Computed values

ordered ZnGe0.5Si0.5N2 [#7], +1.5% isotropic strain within the (001) plane by r2SCAN+D3(BJ) -> theoretical band gap 2.99 eV
TaHfSe4 [#10] by GGA-PBE -> theoretical band gap 0.00 eV
In2V2O3S3 [#5], alternating spin-up and spin-down (010) planes by GGA-PBE -> theoretical band gap 0.00 eV
LiSc2Pt [#225] by WC -> theoretical band gap 0.00 eV
HfZr4CN4 [R-3m], +1.5% uniaxial strain along [0001] by DFT-LDA -> theoretical band gap 0.00 eV
ordered AlP0.5As0.5 [#156] by GLLB-SC -> theoretical band gap 2.92 eV
CsCu2I3 [#63], +2.25% isotropic strain within the (010) plane by HSE -> theoretical band gap 3.44 eV
scandium aluminate [#161] by HSE03 -> theoretical band gap 6.38 eV
LaPbAlTiO6 [#131], -1% isotropic strain within the (001) plane by HSE -> theoretical band gap 3.36 eV
Ga2AlN3 [#36], -0.8% isotropic strain within the (001) plane by HSE06@PBE -> theoretical band gap 4.03 eV [lab value: Ga2AlN3 (alloy, P63mc): band gap 4.09 eV (film, photoluminescence peak)]
NiAg2Al5 [Pmm2], +1.2% biaxial strain in the (001) plane by GGA-PBEsol -> theoretical band gap 0.00 eV
Sn2CSe6 [#21], under 4.5 GPa by PBE+D3(BJ) -> theoretical band gap 0.00 eV
gallium phosphide by GW (G₀W₀@PBE) -> theoretical band gap 2.30 eV [lab value: band gap 2.26 eV (300 K)]
YLaCl6 [#174], +1% isotropic strain within the (0001) plane by GGA-PBEsol -> theoretical band gap 3.96 eV
ordered HfS1.25Se0.75 [#8] by revPBE -> theoretical band gap 0.21 eV
ordered Ga0.5Al1.5O3 [#146], +2.4% isotropic strain within the (0001) plane by GGA-PBEsol -> theoretical band gap 3.91 eV [lab value: Ga0.5Al1.5O3 (alloy, R-3c): band gap 7.88 eV (film, XPS energy-loss onset)]
ordered GeS0.25Se0.5Te0.25 [#6], +1% isotropic strain within the (001) plane by GW (G₀W₀@PBE) -> theoretical band gap 1.01 eV
sodium pertechnetate [#88], under 3 GPa by HSE -> theoretical band gap 4.04 eV
Li3AlH6 [R-3], +2% uniaxial strain along [0001] by HSE06@PBE -> theoretical band gap 4.53 eV
fluorite-type LuH2 [Fm-3m], +0.5% biaxial strain in the (111) plane by r²SCAN -> theoretical band gap 0.00 eV [lab value: unstrained LuH2 (cubic fluorite, Fm-3m): band gap 0 eV (metallic, no gap)]
ordered ZnSn0.5Ge0.5N2 [#7], under 7.5 GPa by GGA-PBE -> theoretical band gap 0.96 eV
K2PbHfO4 [#164] by r²SCAN -> theoretical band gap 0.00 eV
AlBN2 [#115], [100]–[001] shear strain: +1.2% by HSE -> theoretical band gap 4.40 eV
rubidium auride [#221], -1.5% isotropic strain within the (001) plane by GGA-PBE -> theoretical band gap 0.27 eV
Sb4Se3Te3, sheet, -3% biaxial strain in its plane by DFT-LDA -> theoretical band gap 0.36 eV
ScNbS4 [P2/m], +2.25% biaxial strain in the (100) plane by GGA-PBEsol -> theoretical band gap 0.00 eV
K3CO3F [#167], -2% isotropic strain within the (10-10) plane by HSE06@PBE -> theoretical band gap 5.79 eV
rock-salt gallium nitride by GW (G₀W₀@PBE) -> theoretical band gap 1.37 eV [lab value: GaN (phase not stated): band gap 3.5 eV (2 K, unstrained, undoped, free-exciton photoluminescence)]
HfCo2Si [#123], ε_[110] = -0.5%, uniaxial by rev-vdW-DF2 -> theoretical band gap 0.00 eV
ZrSiC2 [#186] by GGA-PBEsol -> theoretical band gap 0.43 eV
Na6S5O [P31m], -1.5% biaxial strain in the (0001) plane, other dimensions held by HSE06@PBE -> theoretical band gap 2.07 eV
half-Heusler ScNiSb [F-43m] by HSE -> theoretical band gap 0.41 eV [lab value: band gap 0.38 eV (Arrhenius fit of resistivity)]